Computed values

- C2Sc2Ta (C2/c, no. 15), -1% equibiaxial strain in (001): hybrid DFT (HSE06) V/N 14.2 Å³/atom
- C3Nb2Ta2Ti2 (C2/m, no. 12), +0.75% axial strain in the [100] direction: SevenNet-0 (machine-learned potential) total energy per atom referenced to zero strain 0.361 meV atom⁻¹, uniaxial stress (tension positive) 1.104 GPa
- Al2Co (I4/mmm, no. 139), constrained to the RuAl2 lattice: r²SCAN+SOC computed energy band gap 0.00 eV
- CoPd2Pt2 (I4/mmm, no. 139), at a pressure of 15 GPa: LAK net magnetization 0.67 Bohr magnetons per atom
- Ni12Si7Zr2 (P-3, no. 147): HSEsol computed energy band gap 0.00 eV
- 1T-chromium disulfide: PBEsol+DMFT largest persistent d-electron local moment in the paramagnet 2.277 μ_B, maximum equal-time d-shell moment 2.783 μ_B
- SeOF2 (Pca21): r²SCAN+D3(BJ) V/N 15.3 Å³/atom; vs measured: volume = 16.44 Å³/atom (diffraction)
- Mg2Zn2STe3 (R3m): hybrid DFT (HSE06) heat of formation -0.84 eV/atom
- CaFeGe2Rh (I-4m2, no. 119): DFT (r2SCAN) net magnetization 0.51 Bohr magnetons per atom
- Cs2HfO3 (Cmcm, no. 63): DFT-PBEsol (remark: without LO-TO splitting) ω_max(Γ) 696 cm⁻¹
- titanium(IV) selenide (TiSe2) (R-3m, no. 166), at a pressure of 4 GPa: r²SCAN+D3(BJ) electronic DOS in a window of about ±0.2 eV centered on the Fermi energy 0.259 states/eV per atom, average electron speed at the Fermi level 4.017 10⁵ m/s
- Ag5Al4 (P-1, no. 2), +1.5% axial strain in the [001] direction: DFT (r2SCAN) V/N 16.5 Å³/atom